First-principles data

Crystal	Space group	System	Method	Remark	Result	measured
Sn5GeSi4	R3m	-1% biaxial strain in the (11-20) plane	DFT-PBEsol	-	average volume per atom 27 A^3/atom	-
B20 NiSi	P213	+1.6% biaxial strain in the (001) plane	DFT-r2SCAN	-	average volume per atom 11 A^3/atom	unstrained NiSi (Pnma): volume 12.10 Å³/atom (diffraction)
MnCo2Pd	P4mm	-	DFT-PBE	-	net magnetic moment μ 1.8 μB per atom	-
MgCdHgTe3	P3m1, no. 156	-	DFT-PBEsol	-	a 4.593 Å; cell parameter along the c axis 11.19 Å; volumetric mass density 5.850 g/cm³; mean NN distance 2.803 Å	-
Lu	P6_3/mmc, no. 194	-	DFT-r2SCAN	-	lowest zone-centre optic mode frequency (negative when imaginary) 72.50 cm⁻¹	-
InSb3Se3Te3	-	sheet, on the lattice of BiSb3Se3Te3	DFT (LDA)	doubtful	electron affinity χ 5.0 eV	-
Li2AgSb	Cmcm, no. 63	(001) biaxial strain, ε = +2.4%	PET-MAD-S 1.6 (machine-learned potential)	-	average volume per atom 21 A^3/atom	unstrained Li2AgSb (F-43m): volume 17.83 Å³/atom (diffraction)
Sr2TiNbSe6	P4/mmm	-	LDA (VWN)	doubtful	electronic density of states near the Fermi level (within about 0.2 eV) 0.356 states/eV per atom	-
ilmenite LiNbO3	-	ε_biax = -2.25% in the (0001) plane, all other strains zero	DFT-PBEsol	-	mean NN distance 1.914 Å; distance from lithium to the closest atom in its first coordination shell 2.072 Å; maximum first-shell bond length around lithium 2.189 Å	-
LiLaCdAs2	Pmmm, no. 47	-	DFT-PBEsol	-	modulus of rigidity (Hill average) 36.21 GPa; VRH-averaged elastic modulus E 91.52 GPa; Hill-averaged Poisson ratio 0.264; polycrystalline P-wave velocity 4.196 km/s; transverse acoustic velocity vT in polycrystalline form 2.377 km/s; Debye temperature (elastic) 284.6 K	-
Na7LiB4O10	P1	-	PBE+D3(BJ)	doubtful	harmonic average of the effective mass of holes over crystal directions 6.749 m₀	-
Ca2SnTeO6	C2/m, no. 12	(001) biaxial strain, ε = +1.5%	DFT-PBE	-	strain energy 3.555 meV per atom; direction-averaged in-plane stress σip (positive for tension) 2.950 GPa	-
SnOS	P4/nmm	-	DFT-PBE	-	average volume per atom 17 A^3/atom	-
IrAl2	I4/mmm	-	MACE-MPA-0 (machine-learned potential)	doubtful: the cell is unstable against strain in DFT	C11 111.4 GPa; C12 204.0 GPa; C13 119.4 GPa; C33 435.8 GPa; C44 141.0 GPa	-
TaO2	Fm-3m	at 6 GPa	WC	-	calculated VBM–CBM gap 0.0 eV	TaO2 (P42/mnm): band gap 0.3 eV (film, spectroscopic ellipsometry)
InS	-	sheet, -2.4% uniaxial strain along a shortest lattice vector	PBE+D3(BJ)+SOC	-	conduction-band effective mass 0.26 m₀	-
YGa2AlN4	Pm, no. 6	uniaxially strained by -0.8% along [100]	DFT-PBEsol	-	calculated VBM–CBM gap 1.3 eV	-
Li4BaMgSi2	Pmm2, no. 25	(100) biaxial strain, ε = -2.4%	MACE-MPA-0 (machine-learned potential)	doubtful: it relaxed to a cell whose proportions differ from the given one's by over 8%	average volume per atom 20 A^3/atom	-
MnTaP2	P-3m1, no. 164	-	PW91	-	electronic density of states near the Fermi level (within about 0.2 eV) 0.554 states/eV per atom; ⟨vF⟩ 3.204 10⁵ m/s; spin polarisation of the electronic states near the Fermi level -12.50 %; highest spin magnetic moment among all atomic sites 1.979 Bohr magnetons	-
TiSn3S7Se	P3m1	-	PET-OMat-S+D3(BJ) (machine-learned potential)	-	incompressibility 38 GPa	-
ordered W0.75Mo0.25	Cmmm, no. 65	-	WC	doubtful: it includes the strain energy of another functional's geometry	formation energy from the elements 0.0 eV per atom	-
TiWGa6	C2/m, no. 12	-	WC	-	calculated VBM–CBM gap 0.0 eV	-
ordered TlMg0.5Zn0.5H3	Fm-3m, no. 225	(110) biaxial strain, ε = +1.6%	DFT-PBE	-	average volume per atom 13 A^3/atom	-
Bi2Te3	-	two-dimensional (2D) nanosheet	DFT-r2SCAN	-	conduction-band effective mass 0.11 m₀	-